Computed values

compound & space group & functional & result & experimental value \\
\hline
Pt$_4$Ni$_3$PdSi$_4$ & I$\bar{4}$2m & r2SCAN meta-GGA & DOS within ~0.4 eV of E$_F$ 0.160 states/eV per atom; maximum zone-centre phonon frequency ω$_{max}$ of the modelled cell 457.7 1/cm; mixing energy relative to PtNiSi and PtPdSi in the P4/nmm structure 13.94 meV/atom & - \\
eta-AuSn$_4$ & Ccce & r2SCAN+SOC & volume 25 A^3/atom & AuSn4 (Aea2): volume = 24.84 Å³/atom (diffraction) \\